{"formula": "TlPS2Se2", "sg": "P1", "case": "with the lattice vectors of InPS2Se2", "xc": "DFT-PBEsol", "lowest optical phonon at the zone centre (negative if imaginary) [cm⁻¹]": 56.06}
{"formula": "actinium oxide Ac2O3", "sg": "P-3m1", "case": "at a pressure of 12 GPa", "xc": "hybrid DFT (HSE06)", "volume [Å³ per atom]": 16.5, "lab value": "Ac2O3 (P-3m1) at ambient pressure: volume = 18.16 Å³/atom (diffraction)"}
{"formula": "Ge2As2Te5", "sg": "P-3m1", "case": "-2.25% uniaxial strain along [11-20], other dimensions held", "xc": "rVV10", "remark": "without LO-TO splitting", "highest zone-center phonon frequency [cm⁻¹]": 181}
{"formula": "Zr3Te", "sg": "Pm-3m", "xc": "DFT-PBEsol", "remark": "doubtful", "mean Fermi velocity [10⁵ m/s]": 3.612}
{"formula": "ScGe2InSe5", "sg": "P3m1", "xc": "rVV10", "remark": "without LO-TO splitting", "highest zone-center phonon frequency [cm⁻¹]": 257}
{"formula": "HfTiCN", "sg": "P2/m", "xc": "TM", "density of states within about 0.2 eV of the Fermi level [states/eV per atom]": 0.290}
{"formula": "AlGa3P4", "sg": "Amm2", "xc": "DFT (r2SCAN)", "mean electronic relative permittivity": 8.442, "long-wavelength refractive index (mean over directions)": 2.905}
{"formula": "Zr6C2B", "sg": "P-31m", "case": "with the lattice vectors of Zr6C2N", "xc": "optB88-vdW", "density of states within about 0.2 eV of the Fermi level [states/eV per atom]": 0.857}